First-principles data

At the GGA-PBE level, Ti5Nb (Pmm2, no. 25) (remark: doubtful: it includes the strain energy of another functional's geometry) shows a formation energy per atom of 0.04 eV per atom.
According to GGA-PBEsol, AuAlS2 (R3m, no. 160) has a formation energy per atom of -0.45 eV per atom.
According to MACE-MPA-0 (machine-learned potential), CuBiO2 (Pnma, no. 62) has a formation energy per atom of -0.85 eV per atom.
At the LDA level, NASICON-type RbSn2P3O12 (remark: doubtful: it includes the strain energy of another functional's geometry) shows a formation energy per atom of -2.43 eV per atom.
According to GGA-PBE, Mg2Zn2SeTe3 (R3m, no. 160) has a formation energy per atom of -0.75 eV per atom.
At the GGA-PBE level, InAl2P2As (Imm2, no. 44) shows a formation energy per atom of -0.46 eV per atom.
At the PBE+rVV10L level, Ta3TiC4 (Pm-3m, no. 221) (remark: doubtful: it includes the strain energy of another functional's geometry) shows a formation energy per atom of -0.77 eV per atom.
At the GGA-PBE level, Ag3CuCl4 (R-3m, no. 166) shows a formation energy per atom of -0.39 eV per atom.
At the AM05 level, BeMg3O4 (I-42m, no. 121) (remark: doubtful: it includes the strain energy of another functional's geometry) shows a formation energy per atom of -2.50 eV per atom.
Experimentally, Sb2Se3 (Pnma) has a formation enthalpy of -128 kJ/mol (at 298.15 K, by direct synthesis calorimetry). At the LAK level, antimony triselenide (Pnma, no. 62) (remark: doubtful: it includes the strain energy of another functional's geometry) shows a formation energy per atom of -0.16 eV per atom.
According to GGA-PBE, MoReSe4 (P-3m1, no. 164) (remark: doubtful: it includes the strain energy of another functional's geometry) has a formation energy per atom of -0.33 eV per atom.
According to PBE+U, CsSc2CrF10 (Pmma) has a formation energy per atom of -3.78 eV per atom.
According to GGA-PBE, MgMn2Cu13Sn11 (C2, no. 5) has a formation energy per atom of 0.00 eV per atom.
At the GGA-PBEsol level, Cs2BaSnBr2Cl4 (I4/mmm, no. 139) shows a formation energy per atom of -1.83 eV per atom.
At the LAK level, TiWO5 (Amm2, no. 38) (remark: doubtful: it includes the strain energy of another functional's geometry) shows a formation energy per atom of -2.72 eV per atom.
According to GGA-PBEsol, Al2AsSb (Pmm2) has a formation energy per atom of -0.25 eV per atom.
At the PET-OMAD-S (machine-learned potential) level, Pt3PdGeSi3 (Pm, no. 6) shows a formation energy per atom of -0.66 eV per atom.
At the SevenNet-0 (machine-learned potential) level, LaLuAl2O6 (P4/mmm) shows a formation energy per atom of -3.25 eV per atom.
At the RPBE+D3 level, In2PAs (Cm, no. 8) (remark: doubtful: it includes the strain energy of another functional's geometry) shows a formation energy per atom of -0.26 eV per atom.
According to SevenNet-0 (machine-learned potential), Pb2SSe (Pmm2, no. 25) has a formation energy per atom of -0.55 eV per atom.
According to PET-OMAD-S (machine-learned potential), PbSi2N4 (Cc, no. 9) has a formation energy per atom of -0.27 eV per atom.
According to GGA-PBE, Y2LuScO6 (R3, no. 146) (R3 order with 54% unlike pairs) has a formation energy per atom of -3.57 eV per atom.
According to optB88-vdW, Ca3Ti2SnO9 (P4/mmm) has a formation energy per atom of -3.11 eV per atom.
According to PET-OMAD-S+D3(BJ) (machine-learned potential), BiSbSe2Te (R3m, no. 160) has a formation energy per atom of -0.24 eV per atom.